C15 TiCr$_2$ by PET-OMAD-S (machine-learned potential) => volume per atom 13.0 Å³/atom [expt.: TiCr2 (P63/mmc): volume = 14.05 Å³/atom (diffraction)]
Cd$_2$NiO$_3$ (space group P$\bar{3}$m1) by SevenNet-l3i5 (machine-learned potential) => volume per atom 12.1 Å³/atom
Sr4Ti3O10 (space group I4/mmm) by rigid-ion Morse (force field) => volume per atom 12.8 Å³/atom
Ca$_2$FeO$_3$ (space group Immm) by PET-OMat-S (machine-learned potential) => volume per atom 13.3 Å³/atom
LiSb$_3$O$_4$Br$_2$ (space group Amm2), +1% biaxial strain in the (100) plane by HSE06 => volume per atom 17.9 Å³/atom
SiGe (space group P$\bar{4}$m2), +1.5% biaxial strain in the (100) plane by r2SCAN => volume per atom 21.8 Å³/atom
HfTi$_5$Sn$_2$O (space group Cm) by PBEsol => volume per atom 16.2 Å³/atom
VTaSe$_4$ (space group P2/c) by HSE06 (remark: doubtful) => volume per atom 22.0 Å³/atom
wurtzite zinc telluride, -2.4% biaxial strain in the (10-10) plane by N12 => volume per atom 27.4 Å³/atom [expt.: unstrained ZnTe (P63mc): volume = 27.59 Å³/atom (diffraction)]
LaAlSe2 (space group Cm) by AM05 => volume per atom 24.1 Å³/atom
YTiAu$_6$ (space group P1), P1 order with 50% unlike pairs by PBEsol => volume per atom 17.8 Å³/atom
Hf$_5$C$_4$O (space group R$\bar{3}$m) by SevenNet-l3i5 (machine-learned potential) => volume per atom 12.5 Å³/atom